Computed values

- cubic perovskite SrNbO3 (Pm-3m), +2.4% biaxial strain in the (001) plane, other dimensions held: DFT (PBEsol) calculated band gap Eg 0.00 eV
- Ga2AsBi (P-4m2), -1.5% biaxial strain in the (110) plane: HSE06 hybrid DFT calculated band gap Eg 0.21 eV
- BaAl2HfO6 (P4/mmm), on the lattice of SrAl2HfO6: revPBE calculated minimum vertical band gap 2.614 eV
- tetragonal Nb4N3, (100) in-plane biaxial strain of +3%: DFT (PBEsol) V/N 12.3 Å³ per atom
- In3AlNSb3 (Pmm2, #25): PET-OMAD-S (machine-learned potential) V/N 27.3 Å³ per atom
- FeCoAgPb (F-43m, #216), at 6 gigapascals: DFT (PBE) lattice parameter along the a axis 6.324 Å, density ρ 11.29 g/cc, average distance from each atom to its closest neighbor 2.738 Å, shortest Ag–X distance (X in the first shell) 2.738 Å, maximum first-shell Ag–neighbour separation r_max 2.738 Å, (V − V0)/V0 -5.489 %
- NbWCo4 (F-43m): DFT (PBEsol) electronic DOS in a window of about ±0.2 eV centered on the Fermi energy 1.663 states/eV per atom, spin polarisation near the Fermi level -9.52 %, highest spin moment of any atom 0.255 μ_B
- VCoSi (F-43m, #216): AM05 calculated band gap Eg 0.54 eV
- RuCuTi2 (P4/mmm): DFT (PBEsol) density ρ 7.697 g/cc, average distance from each atom to its closest neighbor 2.630 Å, lattice parameter along the a axis 3.054 Å, c-axis lattice parameter 6.021 Å, ⟨d⟩ from the Ti site to its 14 NNs 2.807 Å
- stannite Cu2CdSnSe4 (I-42m), +0.5% biaxial strain in the (001) plane: r2SCAN meta-GGA E_strained − E_unstrained 0.191 meV atom⁻¹, ⟨σ∥⟩ (tension positive) 0.313 GPa
- Sr2TiSnO6 (I4/m, #87): DFT (PBE) V/N 13.0 Å³ per atom
- W4GaS8 (F-43m, #216): r2SCAN+rVV10 (remark: doubtful: the average over energy may be far from the value at the Fermi level itself, and can even change the other way) electronic DOS in a window of about ±0.4 eV centered on the Fermi energy 0.374 states/eV per atom
- fcc chromium dihydride: DFT (PBE) (remark: not the ground state; doubtful) electronic DOS in a window of about ±0.2 eV centered on the Fermi energy 0.565 states/eV per atom
- lanthanum monotelluride (LaTe) (Fm-3m, #225), lattice parameters set to LaSe values: DFT (PBEsol) average distance from each atom to its closest neighbor 3.011 Å, ⟨d⟩ from the Te site to its 6 NNs 3.011 Å
- titanium dioxide (TiO2) (P6422, #181), (0001) in-plane biaxial strain of -2%: DFT (PBEsol) E_strained − E_unstrained 3.479 meV atom⁻¹, ⟨σ∥⟩ (tension positive) -1.359 GPa
- In4Se3S (P3m1, #156), (0001) in-plane biaxial strain of -1.2%: PBE+D3(BJ) calculated minimum vertical band gap 0.583 eV
- Ta6TiSiC4 (P-6m2, #187): MACE-MPA-0 (machine-learned potential) incompressibility 264 GPa
- CdMnS2 (P-3m1, #164): DFT (PBEsol) (remark: not the ground state) net spin moment 1.24 μ_B/atom
- Bi8Te9 (R-3m), +0.75% uniaxial strain along [11-20]: PBE+D3(BJ) c-axis lattice parameter 101.8 Å, density ρ 8.148 g/cc, average distance from each atom to its closest neighbor 3.100 Å, shortest Bi–X distance (X in the first shell) 3.053 Å, maximum first-shell Bi–neighbour separation r_max 3.253 Å, mean transverse strain ε_trans -0.257 % [lab value: unstrained Bi8Te9 (R-3m): a = 4.41, c = 103 Å (diffraction)]
- LaH2F (P6/mmm): DFT (PBEsol) (remark: doubtful) orientationally averaged effective hole mass (harmonic average) 0.357 m_0
- Ba4Ti2PtO10 (Cmce), +2% uniaxial strain along [010]: DFT (PBE) calculated band gap Eg 2.02 eV
- In3GaSe2S2 (P3m1, #156), (0001) plane strained biaxially by -3%, remaining dimensions unchanged: PET-OMat-S+D3(BJ) (machine-learned potential) E_strained − E_unstrained 15.28 meV atom⁻¹, ⟨σ∥⟩ (tension positive) -3.285 GPa
- ZrMoGeSi3 (Amm2, #38), -1.5% [100] uniaxial strain: DFT (PBEsol) maximum first-shell Mo–neighbour separation r_max 2.755 Å, mean transverse strain ε_trans 0.266 %
- Ta3CN2 (Amm2, #38), +2.25% [010] uniaxial strain: DFT (PBEsol) lattice parameter along the a axis 5.804 Å, cell parameter along the b axis 9.198 Å, c-axis lattice parameter 5.206 Å, density ρ 13.93 g/cc, average distance from each atom to its closest neighbor 2.086 Å, shortest N–X distance (X in the first shell) 2.033 Å